Simulation summary

According to PBE+D3(BJ), CdCl2 (R-3m) (-1.5% uniaxial strain along [1-100]) (remark: without LO-TO splitting) has a highest Γ-point phonon frequency of 226 cm-1. According to r2SCAN, CdZnSeTe (P3m1) (+2.4% uniaxial deformation along [112̄0]) has an energy relative to the unstrained structure of 1.927 meV atom⁻¹ and a uniaxial stress (tension positive) of 1.063 GPa. According to PBE, YIn₃Ga₂N₆ (P3m1) (same cell size and shape as YSc₃Ga₂N₆) has a calculated E_g of 0.90 eV. At the r2SCAN level, anatase titanium dioxide (-1.5% uniaxial deformation along [001]) shows a cell volume per atom of 11.4 Å³/atom. Experimentally, unstrained TiO2 (I41/amd) has a volume of 11.17 Å³/atom (diffraction). According to MACE-MPA-0 (machine-learned potential), ordered NbW₀.₅Mo₀.₅ (Pmm2) has a lowest Γ-point phonon frequency excluding acoustic modes (imaginary reported as negative) of 83.53 cm-1. According to PBE+D3(BJ), TaMo₃S₈ (Imm2) (+1% uniaxial deformation along [010]) has a distance from Mo to its farthest first-shell neighbor of 2.412 Å and a strain averaged over the two transverse directions of -0.033 %. According to PBE, Ba₂ZrNbO₆ (P4/mmm) (+1% uniaxial deformation along [100]) has a density of electronic states g(E) within roughly 0.2 eV on either side of the Fermi level of 0.234 states/eV per atom, an energy relative to the unstrained structure of 1.116 meV atom⁻¹ and a uniaxial stress (tension positive) of 2.400 GPa. At the PBE level, ZnMn2O4 (Imma) (+0.5% biaxial strain in the (001) plane) shows a cell volume per atom of 10.9 Å³/atom. In experiments on unstrained ZnMn2O4 (I41/amd), the volume is 10.80 Å³/atom (diffraction). According to PBEsol, Cu2CoSnSe4 (C2) (+1% biaxial strain in the (001) plane) has a magnetization M of 0.00 μB per atom. At the rSCAN level, Al₃AgSn (Cm) (10 GPa) shows a cell volume per atom of 16.8 Å³/atom. At the HSE06@PBE level, InAl3P2As2 (Pmm2) (+1.6% uniaxial strain along [100], other dimensions held) shows a calculated E_g of 1.92 eV. At the PBEsol level, ordered Na₀.₅Li₀.₅Si (Imm2) shows a heat of formation of 0.31 eV per atom.